DFT results

1. zinc-blende BP [F-43m]: DFT (PBEsol) calculated minimum vertical band gap 3.350 eV; vs expt.: BP (F-43m): smallest direct gap 4.25 eV (film, photo- and electroreflectance)